First-principles data

## Janus SnSSe [P3m1, #156]
MACE-MPA-0+D3(BJ) (machine-learned potential) results
lowest optical phonon frequency at Γ (imaginary shown as negative): 144.3 1/cm

## GaBNP [Pm, #6]
PBE+SOC results
DOS within ~0.2 eV of EF: 0.066 states/eV per atom

## InZr₂C MAX phase, -1% isotropic strain within the (0001) plane
LDA results
remark: doubtful: the average over energy may be far from the value at the Fermi level itself, and can even change the other way
DOS within ~0.2 eV of EF: 0.286 states/eV per atom

## Si₂CN₄ [Aea2, #41], +1.2% isotropic strain within the (001) plane
PET-MAD-S 1.6 (machine-learned potential) results
V/N: 13 A^3/atom

## GeSiN₂O [P2₁, #4], +1.5% biaxial strain in (010), no Poisson relaxation
PBEsol results
average nearest-neighbor distance: 1.705 Å
shortest Si nearest-neighbour distance: 1.640 Å
d_max from Si to its first coordination shell: 1.747 Å

## TiPtMgO₄ [Imma, #74], +2% strain applied along the [001] axis
PBEsol results
a-axis length: 5.681 Å
b: 5.853 Å
c lattice constant: 10.04 Å
ρ_calc: 6.587 g/cm3
average nearest-neighbor distance: 1.989 Å
shortest Mg nearest-neighbour distance: 2.004 Å

## MnCrNb₂P₂ [Pmn2₁, #31], strained +3% in shear between [100] and [010]
PBEsol results
average nearest-neighbor distance: 2.366 Å
shortest Mn nearest-neighbour distance: 2.280 Å
d_max from Mn to its first coordination shell: 2.927 Å

## Ti₃Nb₂N₅ [I4/mmm, #139], +1% strain applied along the [100] axis
r2SCAN results
V/N: 10 A^3/atom

## Cd₂SSe [R3m, #160]
PBE+D3 results
harmonic average of the effective mass of holes over crystal directions: 0.205 m₀

## NiPtFe₆ [P4/mmm, #123], -0.75% strain applied along the [110] axis
PBEsol results
a-axis length: 3.891 Å
c lattice constant: 6.228 Å
ρ_calc: 10.37 g/cm3
average nearest-neighbor distance: 2.467 Å
shortest Ni nearest-neighbour distance: 2.442 Å
d_max from Ni to its first coordination shell: 2.442 Å

## Ti₂LaLiO₆ [I4̄2m, #121], 6 GPa
r2SCAN results
volume change: -3.233 %

## rhombohedral potassium niobate, -1% strain applied along the [0001] axis
PET-MAD-S 1.6 (machine-learned potential) results
strain-induced change in total energy: 0.729 meV atom⁻¹
σ (uniaxial, tension positive): -1.835 GPa

## Ni₄PtMnFe₂ [Pmm2, #25]
PBEsol results
remark: not the ground state
formation enthalpy: -0.1 eV atom⁻¹

## RuHgP₂ [R3m, #160]
rSCAN results
DOS within ~0.2 eV of EF: 0.745 states/eV per atom
mean Fermi velocity ⟨vF⟩: 3.968 10⁵ m/s

## TiCl4 [P2/c], on the lattice of ZrCl4
PBE+D3(BJ) results
remark: doubtful
CBM effective mass: 5.70 m₀

## Li₇Ge₂ [Cmmm, #65], fixed Li₇Sn₂ cell
PBE results
bulk modulus B0: 15 GPa

## Sn₃C₂Ge [P3m1, #156]
PET-OMat-S (machine-learned potential) results
lowest optical phonon frequency at Γ (imaginary shown as negative): 50.72 1/cm

## Cu₂O (copper(I) oxide) [Pn3̄m, #224]
PET-OMAD-S+D3(BJ) (machine-learned potential) results
lowest optical phonon frequency at Γ (imaginary shown as negative): 36.35 1/cm

## Ga₂NAs [P3m1, #156], -2.4% isotropic strain within the (0001) plane
r2SCAN results
V/N: 16 A^3/atom

## rock-salt hafnium carbide [Fm3̄m, #225]
PBEsol results
DOS within ~0.2 eV of EF: 0.144 states/eV per atom
Hill shear modulus: 192.5 GPa
Young's modulus (Voigt–Reuss–Hill average): 461.6 GPa
c11: 554.6 GPa
c12: 106.3 GPa
c44: 173.8 GPa
experiment: shear modulus 195 GPa (B1 NaCl, 298 K), Young's modulus 414 GPa, C11 500 GPa (B1 NaCl, 298 K), C12 114 GPa (B1 NaCl, 298 K), C44 180 GPa

## HgNiF₃ [Pm3̄m, #221], spin-unpolarized
PBE results
calculated band gap Eg: 0.0 eV

## LaCuOS (lanthanum copper oxysulfide) [P4/nmm, #129], +0.5% isotropic strain within the (110) plane
PET-OMat-S (machine-learned potential) results
V/N: 17 A^3/atom
experiment: unstrained LaCuOS (P4/nmm): volume 17.00 Å³/atom (diffraction)

## Mo₂W [P3̄m1, #164], -2.4% strain applied along the [0001] axis
EAM (force field) results
strain-induced change in total energy: 10.37 meV atom⁻¹
σ (uniaxial, tension positive): -9.021 GPa

## MoWO₆, two-dimensional crystal, uniaxial ε = +0.5% along the shortest lattice translation
rev-vdW-DF2 results
harmonic average of the effective mass of holes over crystal directions: 1.142 m₀
strain-induced change in total energy: 0.252 meV atom⁻¹
σ2D (uniaxial, tensile positive): 0.910 N/m